DFT results

r2SCAN run on CuPd (R-3m, no. 166), keeping the PdAg lattice finished: average DOS within approximately ±0.2 eV of the Fermi level = 0.522 states/eV per atom, ⟨vF⟩ = 6.008 10⁵ m/s, ħω_p (directional average) = 6.062 eV, intraband plasma energy for polarisation parallel to the basal plane = 6.240 eV, c-axis Drude plasma frequency = 5.689 eV, direction-averaged ρλ = 9.129 10⁻¹⁶ Ω m²
PET-OMAD-S (machine-learned potential) run on BiLiTe2 (R-3m, no. 166) finished: C44 = 19.20 GPa, VRH Poisson's ratio = 0.263, longitudinal wave velocity of the polycrystalline aggregate = 2.794 km/s, transverse sound velocity vt of the polycrystalline aggregate = 1.584 km/s, Debye temperature from elastic wave velocities = 171.8 K
r²SCAN+D3(BJ) run on N (P63/mmc, no. 194), [11-20] axis strained uniaxially by +1.5% finished: strain energy = -0.288 meV/atom, uniaxial stress σ (positive in tension) = 0.079 GPa
HSE06 run on Zn5Au (P-62m, no. 189), under biaxial strain of -1.5% in the (0001) plane finished: V/N = 15 Å³ per atom
rVV10 run on NbN2F4 (P-1) (remark: without LO-TO splitting) finished: top zone-centre optical mode = 2317 1/cm
r2SCAN run on Te (Pm-3m, no. 221) finished: average DOS within approximately ±0.2 eV of the Fermi level = 0.562 states/eV per atom, ⟨vF⟩ = 15.66 10⁵ m/s, ΔE relative to P3121 = 77.85 meV/atom
MEAM (force field) run on Pd2V (Immm, no. 71) finished: lowest zone-center optical phonon frequency (negative if imaginary) = 136.7 1/cm
WC run on BiAgCa (P63mc, no. 186) (remark: without LO-TO splitting) finished: top zone-centre optical mode = 206 1/cm
r²SCAN+D4 run on Mg2SeI2 (P-3m1, no. 164) finished: hole effective mass (harmonic mean over directions) = 0.549 m_0
PBEsol run on RhLaF6 (R-3, no. 148) (remark: doubtful) finished: ρ = 4.574 g/cm^3, unit-cell parameter a = 5.463 Å, cell parameter along the c axis = 14.99 Å
SevenNet-0 (machine-learned potential) run on Sr2ZnCuO4 (Amm2) finished: maximum phonon frequency at Γ (simulation cell) = 540.9 1/cm, SrZnO2–SrCuO2 mixing energy (Cmcm endmembers as reference) = 16.24 meV/atom
HSE03 run on ZnAu4Hf (P-1, no. 2) finished: V/N = 18 Å³ per atom
HSE06 run on ZnO2 (Pa-3), +3% biaxial strain in the (001) plane (remark: without LO-TO splitting) finished: top zone-centre optical mode = 956 1/cm
PBEsol run on AlNbO4 (Pnc2) finished: computed minimum direct energy gap = 3.348 eV
r²SCAN+rVV10 run on Pb2Sn2S3Te (Amm2) finished: E_f = -0.6 eV per atom
PBEsol run on BeMg3Se4 (P-43m, no. 215) finished: V/N = 24 Å³ per atom
PET-OMat-S (machine-learned potential) run on AuAgTa10 (C2/m, no. 12) finished: transverse sound velocity vt of the polycrystalline aggregate = 1.868 km/s, Debye temperature from elastic wave velocities = 238.6 K
r2SCAN run on GaIn2AsSb2 (P3m1, no. 156), under biaxial strain of +0.75% in the (0001) plane finished: V/N = 31 Å³ per atom
PBEsol run on GaAlY2O6 (P21/c, no. 14) finished: hole effective mass (harmonic mean over directions) = 1.155 m_0, Hill shear modulus = 101.1 GPa, E_Hill = 259.5 GPa, maximum phonon frequency at Γ (simulation cell) = 683.6 1/cm, YGaO3–YAlO3 mixing energy (Pnma endmembers as reference) = 3.731 meV/atom, VRH Poisson's ratio = 0.283
LDA+U+SOC run on Os2GdSi2 (I4/mmm, no. 139) finished: average DOS within approximately ±0.4 eV of the Fermi level = 0.572 states/eV per atom, largest atomic spin magnetic moment = 6.856 μB, maximum absolute local orbital moment = 0.006 μB
PBEsol run on In6AsPS4 (C2/m) finished: lowest zone-center optical phonon frequency (negative if imaginary) = 57.38 1/cm
HSE06 run on ZnAg2SiSe4 (I-42m, no. 121), keeping the Ag2ZnSiS4 lattice finished: computed minimum direct energy gap = 1.972 eV
MACE-MPA-0 (machine-learned potential) run on SrSiTeO6 (P-6c2, no. 188) finished: Hill shear modulus = 50.94 GPa, E_Hill = 132.2 GPa, C11 = 250.0 GPa, C12 = 106.6 GPa, C13 = 42.23 GPa, C33 = 152.1 GPa
rev-vdW-DF2+U run on AgLiO2 (Pmna, no. 53) finished: V/N = 12 Å³ per atom
r2SCAN run on CuKC2 (P4/mmm, no. 123) finished: static k value = 6
TASK run on GaAl4As5 (I-4m2) finished: hole effective mass (harmonic mean over directions) = 0.279 m_0
HSE12+SOC run on Zn3CdS4 (P-4m2, no. 115), keeping the CdZn3Se4 lattice finished: computed minimum direct energy gap = 2.591 eV; vs lab value: Cd0.25Zn0.75S (alloy, P63mc): band gap = 3.2 eV (film, optical absorption)
r2SCAN run on Al3PAsSb (Cm, no. 8), at 1 GPa finished: unit-cell parameter a = 13.47 Å, lattice constant b = 4.062 Å, cell parameter along the c axis = 5.742 Å, ρ = 3.605 g/cm^3, average nearest-neighbour interatomic distance = 2.429 Å, minimum first-shell coordination distance d_min of As = 2.451 Å
PBEsol run on OsCsF6 (R-3, no. 148) finished: lowest zone-center optical phonon frequency (negative if imaginary) = 43.88 1/cm
r2SCAN run on AlB3As4 (R3m, no. 160), at 20 GPa (remark: without LO-TO splitting) finished: top zone-centre optical mode = 776 1/cm
HSE06 run on cubic perovskite BaSiO3 finished: effective mass of electrons = 0.26 m_0
MACE-MPA-0 (machine-learned potential) run on YAg (P63/mmc) finished: lowest zone-center optical phonon frequency (negative if imaginary) = 82.82 1/cm